Computed values

Compound, Space group, System, Functional, Remark, Result, experimental value
YPbAsI2, #187, in the YPbPI2 lattice, revTPSS, -, computed minimum direct band gap 0.921 eV, -
IrAl2, #123, +1% axial strain in the [110] direction, MACE-MPA-0 (machine-learned potential), without LO-TO splitting, highest Γ-point phonon frequency 361 1/cm, -
ordered GaP0.5As0.5, #156, applied [11-20]–[1-100] shear of +1.5%, PET-OMat-S+D3(BJ) (machine-learned potential), without LO-TO splitting, highest Γ-point phonon frequency 347 1/cm, -
WTiSe2Te2, #156, -, rev-vdW-DF2, -, volume 23.6 Å³ per atom, -
Mo2Ti2CN, #6, -, DFT (PBE), -, E_form -0.73 eV atom⁻¹, -
YAlO3, #140, -, r2SCAN meta-GGA, -, computed minimum direct band gap 4.232 eV, -
HfSe2, -, sheet, HSE06 hybrid DFT, -, valence band maximum below the vacuum level 5.96 eV, -
AlNbO4, #115, -, DFT (PBE), doubtful: the cell is unstable against strain in DFT, c11 356.3 GPa; c12 254.1 GPa; c13 63.20 GPa; c33 247.1 GPa; c44 -416.9 GPa, -
ordered Sc0.5In0.5N, #156, -, LDA (VWN), doubtful, hole effective mass (harmonic mean over directions) 0.606 m0, -
LaLuO3, #62, (010) plane strained biaxially by +1.6%, TPSS, -, computed minimum direct band gap 4.363 eV, "unstrained LaLuO3 (perovskite, Pnma): optical gap = 5.6 eV"
Co2PtNi, #47, -, PET-OMat-S (machine-learned potential), without LO-TO splitting, highest Γ-point phonon frequency 238 1/cm, -
high tridymite (SiO2), -, (11-20) plane strained biaxially by -2%, BKS (force field), -, volume 16.6 Å³ per atom, unstrained SiO2 (P63/mmc): volume = 15.23 Å³/atom (diffraction)
purple plague (AuAl2), Fm-3m, +1.5% uniaxial strain along [001], DFT (PBEsol), -, lowest zone-centre optic mode frequency (negative when imaginary) 226.6 1/cm, -
La2AuGe3Si3, #38, -, SevenNet-0 (machine-learned potential), -, volume 21.9 Å³ per atom, -
hexagonal YPdAl, #189, "-3% biaxial strain parallel to (11-20), zero out-of-plane strain", PET-OMAD-S (machine-learned potential), -, elastic strain energy 24.85 meV/atom; half-trace of the in-plane stress tensor (compression negative) -7.321 GPa, -
ordered Hf0.5Zr1.5CGe, #35, -, r2SCAN meta-GGA, -, volume 21.0 Å³ per atom, -
Fe, Fm-3m, +3% biaxial strain in the (110) plane, r2SCAN meta-GGA, -, DOS near EF (about ±0.2 eV) 0.771 states/eV per atom; average vF 4.196 10⁵ m/s; spin polarization around the Fermi energy -68.06 %; largest atomic spin magnetic moment 2.692 μ_B, "unstrained Fe (γ (fcc)): ordered moment = 0.7 μB (for Fe, precipitates in fcc copper, 1.5-4.6 K, neutron diffraction)"
Fe9Pt2Ge, #65, -1.5% axial strain in the [100] direction, DFT (PBE), -, computed bandgap 0.00 eV, -
AuSbTe2, #160, (0001) plane strained biaxially by -1%, DFT-LDA, -, computed bandgap 0.00 eV, -
ordered Sn0.25Ge0.5Si0.25O2, #143, -, DFT (PBE), -, effective mass of electrons 0.55 m0, -
ordered W0.75Mo0.25O3, #123, -2% axial strain in the [001] direction, DFT (PBEsol), -, strain averaged over the two transverse directions 0.144 %, -
cubic Sr2NiWO6, -, -, rSCAN, -, magnetic moment 0.19 μ_B/atom, -
Sr2InFeO5, Ima2, -, r2SCAN meta-GGA, -, magnetic moment 0.00 μ_B/atom, -
TiNbGe4, #22, under 10 GPa pressure, DFT (PBE), -, computed bandgap 0.00 eV, -
ordered Zr0.5Ti0.5VN2, #10, -, DFT-LDA, doubtful, DOS near EF (about ±0.2 eV) 0.495 states/eV per atom, -
FeCoPt, #107, in the FeCoNi lattice, DFT (PBEsol), -, magnetic moment 0.90 μ_B/atom, -
Ti3Pb, #194, -, LDA (VWN), -, DOS near EF (about ±0.2 eV) 1.157 states/eV per atom, -
InAuSb2, #115, -, DFT (PBE), doubtful, cell length c 6.205 Å, -
YLuSc2O6, I-42m, -, MACE-MPA-0+D3(BJ) (machine-learned potential), -, volume 12.2 Å³ per atom, -
ordered CsCl0.5Br0.5, #123, (001) plane strained biaxially by +1.2%, DFT-LDA, -, elastic strain energy 1.474 meV/atom; half-trace of the in-plane stress tensor (compression negative) 0.572 GPa, -
NiZnSSe, #8, -, DFT (PBE), -, volume 19.7 Å³ per atom, -
GeS, -, "sheet, in-plane uniaxial ε = -1.2%, ⊥ shortest lattice translation", DFT (PBEsol), -, CBM depth below vacuum 3.31 eV, -